Computed values

Compound, Symmetry, Method, Mean atomic volume [Å³ per atom], experimental value
Te4 Y3, #65, r²SCAN, 33.0, -
F1 O3 V2, #63, r2SCAN+U, 10.6, -
As1 Cu1 Ga2 Se2, #119, HSE, 22.4, -
Br6 K2 Tc1, #225, r2SCAN+rVV10, 30.2, -
Sc2UO6, P321, r²SCAN, 12.8, -
ScGa3N4, Cm, r²SCAN, 12.2, -
rhombohedral CsPbF3, -, r²SCAN, 22.1, volume = 21.84 Å³/atom (diffraction)
Be1 Cd3 S4, #31, r²SCAN, 22.1, -